DFT results

Crystal & Symmetry & System & experiment & Method & Remark & Volume [Å³/atom] \\
\hline
cesium zinc bromide Cs3ZnBr5 & I4/mcm & - & - & LDA & - & 35 \\
tungsten titanium oxide WTiO4 & Cmmm & (010) in-plane biaxial strain of +2% & - & CHGNet 0.3.0 (machine-learned potential) & doubtful: it relaxed to a cell whose proportions differ from the given one's by over 8% & 12 \\
trigonal Ge2Sb2Te5 & - & - & - & rev-vdW-DF2 & - & 30 \\
niobium vanadium nitride Nb4VN5 & P-6m2 & (0001) in-plane biaxial strain of +2% & - & GGA-PBEsol & - & 11 \\
CaTaFe4 & F-43m & +2% biaxial strain in the (001) plane & - & MACE-MPA-0 (machine-learned potential) & - & 15 \\
MgLaScO4 & I4mm & - & - & CHGNet 0.3.0 (machine-learned potential) & - & 13 \\
diamond cubic Sn & - & - & volume 34.19 Å³/atom (diffraction) & SevenNet-0 (machine-learned potential) & - & 37 \\
zirconium nitride Zr3N4 & I-43d & - & - & r2SCAN+rVV10 & - & 16 \\
indium sulfide InS & I4/mcm & - & InS (Pnnm): volume 23.29 Å³/atom (diffraction) & r²SCAN & - & 26 \\
Ge7C & P-43m & +1.5% biaxial strain in the (001) plane & - & SevenNet-l3i5 (machine-learned potential) & - & 21 \\
AgAlSSe & R3m & +1.5% biaxial strain in the (0001) plane & - & PET-OMAD-S+D3(BJ) (machine-learned potential) & - & 22 \\
AsTe & Fm-3m & - & - & PET-OMAD-S (machine-learned potential) & - & 25 \\
TaCrMo4N6 & P3m1 & - & - & GGA-PBE & - & 10 \\
hexagonal close-packed Li & - & -1% [11-20] uniaxial strain & unstrained Li (P63/mmc): volume 21.34 Å³/atom (78 K, diffraction) & GGA-PBE & - & 20 \\
ZrVW intermetallic & Imma & (001) in-plane biaxial strain of -0.5% & - & GGA-PBEsol & - & 17 \\
cadmium mercury telluride Cd3HgTe4 & P3m1 & - & - & Stillinger-Weber (force field) & - & 34 \\